DFT results

Crystal  Symmetry  System  observed  Functional  Remark  Result
NbVS<sub>6</sub>  P-1  -  -  rev-vdW-DF2  -  volume 18.2 Å³ per atom
Cu3AsS4  P-43m  F substituting for S, 1 in 16  -  HSE06  doubtful: the average over energy may be far from the value at the Fermi level itself, and can even change the other way  density of states within about 0.4 eV of the Fermi level 0.233 states/eV per atom
YbZnSn  -  (11-20)-oriented film, about 9 Å thick, with Si for the outermost Sn  -  HSE06  -  computed band gap 0.00 eV
Cd3Hg2SeTe4  R3m  neutral Cd vacancy (next to 4 Te), 40-atom cell, from the pure elements  -  PET-MAD-S 1.6 (machine-learned potential)  -  formation energy 2.32 eV
Ag<sub>4</sub>Zn  C2/m  Cu substituting for Ag (CuAg), 1 in 24  -  PBEsol  -  density of states within about 0.4 eV of the Fermi level 0.273 states/eV per atom
6H-silicon carbide  -  Mo substituting for Si (MoSi) (site 3 of 3), 1 in 24  -  PBEsol  doubtful: the cell isn't fully relaxed  substitution energy 4.28 eV
corundum-type indium(III) oxide  -  P substituting for O (PO), 1 in 18  undoped In2O3 (rhombohedral (corundum-type), from the matched diffraction card and hexagonal indexing, R-3c): optical gap = 3.08 eV (powder, UV-visible absorption)  EV93  doubtful  computed widest gap near the Fermi level 0.306 eV
Y<sub>2</sub>Pt<sub>2</sub>In<sub>3</sub>  C2/m  -  -  HSE06  doubtful: it includes the strain energy of another functional's geometry  formation energy -0.95 eV per atom